PBE gives B2 HfRu [Pm-3m] a C44 of 79.65 GPa, a Poisson's ratio (Hill) of 0.287, a speed of sound (longitudinal, polycrystalline) of 4.912 km s⁻¹, a shear sound speed (polycrystalline) of 2.685 km s⁻¹ and a Debye temperature (elastic) of 346.1 K.
PBE+U predicts that Ba₃FeVO₇ [I4mm] has a unit cell dimension a of 3.983 Å and a cell length c of 22.19 Å.
MACE-MPA-0 (machine-learned potential) predicts that Ta4Ru2N3 [C2/m] (+0.75% biaxial strain in the (001) plane) has an elastic strain energy of 1.427 meV atom⁻¹ and a ⟨σ∥⟩ (tension positive) of 2.397 GPa.
LAK predicts that Fe2OS [P-6m2] (at 10 GPa) (remark: doubtful) has a volume of 11.9 Å³ per atom.
LDA gives RuWO₅ [P4/nmm] (remark: doubtful: it includes the strain energy of another functional's geometry) an enthalpy of formation of -1.65 eV/atom.
HSE06@PBE predicts that BaAl₂ZrO₆ [R32] has a calculated bandgap of 5.01 eV.
PBE+D3(BJ) predicts that Td-WTe₂ (+2% uniaxial strain along [010], other dimensions held) has a N(E) within ~0.4 eV of EF of 0.314 states/eV per atom, an elastic strain energy of 5.081 meV atom⁻¹ and a σ_uniaxial (tensile > 0) of 3.267 GPa.
Experiment gives AuIn2 (Fm-3m) a volume of 22.91 Å³/atom (diffraction). PBEsol predicts that fluorite-type AuIn₂ has a volume of 23.2 Å³ per atom.
PBEsol predicts that MnCdCu₄Si₂Se₈ [Pm] has a volume of 21.5 Å³ per atom.
LDA gives zinc blende SnC a volume of 15.5 Å³ per atom.
PBEsol gives NaLiCo2O4 [Pmm2] (remark: without LO-TO splitting) a highest phonon wavenumber at q = 0 (without LO–TO splitting) of 642 cm-1.
r2SCAN gives a sheet of MoS2 an ionization potential (IP) of 6.11 eV.
PBE predicts that GaAl₂P₃ [P3m1] has a volume of 20.9 Å³ per atom.
MACE-MPA-0 (machine-learned potential) predicts that MgRuO₃ [Pnma] has a wavenumber of the lowest-lying optical phonon at the Brillouin zone centre (negative if imaginary) of -78.07 cm-1.
Stillinger-Weber (force field) gives ordered HgS₀.₆Se₀.₄ [I4̄m2] an arithmetic mean of the Voigt and Reuss shear moduli of 21.76 GPa, a Young's modulus (Voigt–Reuss–Hill average) of 58.34 GPa, a C11 of 92.98 GPa, a C12 of 40.14 GPa, a C13 of 50.08 GPa and a C33 of 82.52 GPa.
LDA predicts that Mn₂ZrTiO₆ [R3] (-0.75% biaxial strain in the (0001) plane) has a strain perpendicular to the (0001) plane of 0.788 %.
SCAN gives 3R-TaS₂ [R3m] a N(E) within ~0.2 eV of EF of 0.711 states/eV per atom and a mean carrier speed at the Fermi energy of 2.832 10⁵ m/s.
PW91 gives ordered Si₀.₅Ge₀.₅O₂ [P2₁] an electron effective mass m* of 0.64 m₀.
PET-MAD-S 1.6 (machine-learned potential) predicts that PtNi₃Si₄ [Pm] (+0.5% biaxial strain in the (001) plane) has an elastic strain energy of 0.534 meV atom⁻¹ and a ⟨σ∥⟩ (tension positive) of 1.300 GPa.
SevenNet-0 (machine-learned potential) predicts that NiCo₂TiAl₂ [P4̄m2] has an arithmetic mean of the Voigt and Reuss shear moduli of 37.57 GPa, a Young's modulus (Voigt–Reuss–Hill average) of 102.3 GPa, a C11 of 163.5 GPa, a C12 of 78.48 GPa, a C13 of 121.7 GPa and a C33 of 150.3 GPa.
In experiments on unstrained CaCl2 (Pnnm), the volume is 28.09 Å³/atom (diffraction). PBEsol gives orthorhombic CaCl₂ [Pnnm] (+1% biaxial strain in the (100) plane) a volume of 27.4 Å³ per atom.
PBE gives Li₂VNbO₆ [R3] (remark: doubtful: it includes the strain energy of another functional's geometry) an enthalpy of formation of -2.40 eV/atom.
r2SCAN gives BiRuO₃ [R3m] a N(E) within ~0.2 eV of EF of 0.310 states/eV per atom, a spin polarisation in the vicinity of the Fermi level of -93.24 % and a largest local spin magnetic moment μ_spin of 0.798 μ_B.
PBEsol predicts that Ga₃Al₂BN₆ [Cm] (at 6 GPa) has a directional harmonic mean hole mass ⟨1/mh*⟩⁻¹ of 0.695 m₀.